Calculated properties

With revPBE+D3, we obtain for anatase titania (space group I41/amd) (remark: without LO-TO splitting) a highest-frequency Γ mode without LO–TO splitting of 612 1/cm. Measurements on it find a highest zone-centre phonon of 639 cm⁻¹ (anatase, powder, Raman).
Calculations on MgO (space group Fm-3m) with B3LYP (remark: without LO-TO splitting) yield a highest-frequency Γ mode without LO–TO splitting of 372 1/cm. In the lab, it shows a highest zone-centre phonon of 396 cm⁻¹ (rocksalt, single crystal, 300 K, infrared spectroscopic ellipsometry).
Calculations on tetragonal bismuthyl iodide with r²SCAN+rVV10 (remark: without LO-TO splitting) yield a highest-frequency Γ mode without LO–TO splitting of 448 1/cm.
Calculations on pyrochlore neodymium zirconium oxide with HSEsol (remark: without LO-TO splitting) yield a highest-frequency Γ mode without LO–TO splitting of 774 1/cm.
Calculations on spinel zinc gallium oxide with SCAN (remark: without LO-TO splitting) yield a highest-frequency Γ mode without LO–TO splitting of 709 1/cm. In experiments on it, the highest zone-centre phonon is 706 cm⁻¹ (powder, Raman).
Calculations on cubic strontium difluoride (space group Fm-3m) with GGA-PBE (remark: without LO-TO splitting) yield a highest-frequency Γ mode without LO–TO splitting of 270 1/cm. Experimentally, SrF2 (Fm-3m) has a highest zone-centre phonon of 383 cm⁻¹ (fluorite, 300 K).
With HSEsol, we obtain for covellite cupric sulfide (space group P63/mmc) (remark: without LO-TO splitting) a highest-frequency Γ mode without LO–TO splitting of 519 1/cm. When CuS (P63/mmc) is measured, the highest zone-centre phonon is 475 cm⁻¹ (film, Raman spectroscopy).
Calculations on fluorite cerium(IV) oxide with GGA-PBE (remark: without LO-TO splitting) yield a highest-frequency Γ mode without LO–TO splitting of 417 1/cm. In the lab, it shows a highest zone-centre phonon of 465 cm⁻¹ (fluorite).
With rev-vdW-DF2, we obtain for LiYF4 (space group I41/a) (remark: without LO-TO splitting) a highest-frequency Γ mode without LO–TO splitting of 466 1/cm. Measurements on it find a highest zone-centre phonon of 447 cm⁻¹ (Raman).
Calculations on delafossite copper(I) gallium oxide with r²SCAN+rVV10 (remark: without LO-TO splitting) yield a highest-frequency Γ mode without LO–TO splitting of 733 1/cm. When CuGaO2 (R-3m) is measured, the highest zone-centre phonon is 729 cm⁻¹ (rhombohedral delafossite, Raman spectroscopy).
With AM05, we obtain for rubidium iron molybdate (space group P-3m1) (remark: without LO-TO splitting) a highest-frequency Γ mode without LO–TO splitting of 946 1/cm.
With GGA-PBE, we obtain for rock-salt TmTe (space group Fm-3m) (4f electrons in the valence) (remark: without LO-TO splitting) a highest-frequency Γ mode without LO–TO splitting of 119 1/cm. In experiments on it, the zone-centre TO phonon is 115 cm⁻¹ (IR reflectivity).
Calculations on rocksalt europium(II) telluride with PBE+D3 (remark: without LO-TO splitting) yield a highest-frequency Γ mode without LO–TO splitting of 122 1/cm. Experiment gives EuTe (Fm-3m) a highest zone-centre phonon of 109.5 cm⁻¹ (film, 5 K, far-infrared transmission).
With r²SCAN+D4, we obtain for diamond-cubic germanium (space group Fd-3m) (remark: without LO-TO splitting) a highest-frequency Γ mode without LO–TO splitting of 300 1/cm. In the lab, it shows a highest zone-centre phonon of 300 cm⁻¹ (at room temperature, by Raman spectroscopy, on intrinsic Ge).
Calculations on AlSb (space group F-43m) with vdW-DF-cx (remark: without LO-TO splitting) yield a highest-frequency Γ mode without LO–TO splitting of 311 1/cm. Measurements on it find a highest zone-centre phonon of 319 cm⁻¹ (infrared reststrahlen reflectivity).
With r²SCAN, harmonic, we obtain for Ta3N5 (space group Cmcm) (remark: without LO-TO splitting) a highest-frequency Γ mode without LO–TO splitting of 898 1/cm. Experimentally, Ta3N5 (orthorhombic Ta3N5, Cmcm) has a highest zone-centre phonon of 910 cm⁻¹ (film, 300 K, Raman spectroscopy).